DFT results

* BaBi4Cs4Sr3 (I-42m), ε_biax = -0.8% in the (001) plane: r2SCANh calculated minimum direct band gap 1.510 eV
* Cs2F6Sn (P-3m1): WC calculated minimum direct band gap 5.729 eV
* GaO3Si (P-31m), applied [0001]–[11-20] shear of +0.75%: DSH calculated minimum direct band gap 6.998 eV
* AlBGa2N4 (P-42m), biaxially strained by +1.5% in the (001) plane, cell otherwise fixed: SOGGA calculated minimum direct band gap 2.708 eV
* half-Heusler TiIrSb (F-43m): SCAN calculated minimum direct band gap 1.929 eV [experiment: smallest direct gap 2.4 eV (powder, diffuse reflectance)]
* HfS8Si2Ti (I-4m2), uniaxial strain ∥ [100]: -2.25%, transverse dimensions constant: PBE0 calculated minimum direct band gap 2.823 eV
* As4Se3 (Pnma): DD-RSH-CAM calculated minimum direct band gap 2.324 eV
* Si2ZrTiO8 (Cmm2): DFT (LDA) calculated minimum direct band gap 1.762 eV
* Au4S6SiSn (Cm): evGW0@r2SCAN calculated minimum direct band gap 2.351 eV
* NbO4Sc (C2/m), biaxially strained by +2.4% in the (001) plane, cell otherwise fixed: DFT-PBEsol calculated minimum direct band gap 3.634 eV [experiment: unstrained NbO4Sc (monoclinic wolframite-type, P2/c): band gap 4.8 eV (powder, UV-vis diffuse reflectance)]
* SZn (P3m1), biaxially strained by +2% in the (11-20) plane, cell otherwise fixed: HSEsol calculated minimum direct band gap 3.012 eV [experiment: unstrained SZn (sphalerite, F-43m): band gap 3.6 eV]
* Br2ClTl3 (Immm): DD-RSH-CAM calculated minimum direct band gap 3.559 eV
* AsGa2InP2 (I-4m2), at p = 2 GPa: DFT-HSE06 calculated minimum direct band gap 1.755 eV
* AlO4V (F-43m), at p = 3 GPa: GW (G₀W₀@PBE) calculated minimum direct band gap 6.905 eV
* beta-Lu2O7Si2: PBEsol+D3(BJ) calculated minimum direct band gap 4.680 eV [experiment: optical gap 7.15 eV (10 K, exciton peak in synchrotron VUV luminescence excitation)]
* chalcopyrite CdGeP2, uniaxial strain ε = -1.5% along [001]: MS2 calculated minimum direct band gap 1.352 eV [experiment: unstrained CdGeP2 (I-42d): band gap 1.8 eV]
* K2SnSrTe4 (I-42m): HISS+SOC calculated minimum direct band gap 1.895 eV
* wurtzite AlP (P63mc), ε_biax = -1.6% in the (0001) plane: DFT-PBEsol calculated minimum direct band gap 2.573 eV [experiment: unstrained AlP (F-43m): smallest direct gap 3.62 eV]
* AsPO4 (Cmcm): DFT-r2SCAN calculated minimum direct band gap 4.672 eV
* BGaP2 (P-4m2): GLLB-SC calculated minimum direct band gap 1.207 eV
* GeSb4STe6 (P-3m1): TPSSh calculated minimum direct band gap 0.509 eV
* LiO4SbZn (I-4): r2SCANh calculated minimum direct band gap 3.430 eV
* Cl2O2W (Pmc21), biaxially strained by -3% in the (100) plane, cell otherwise fixed: GLLB-SC calculated minimum direct band gap 3.023 eV [experiment: unstrained Cl2O2W (Cc): band gap 2.8 eV (UV-vis diffuse reflectance)]
* Al2NP (Pmn21), at p = 6 GPa: DFT-HSE06 calculated minimum direct band gap 1.189 eV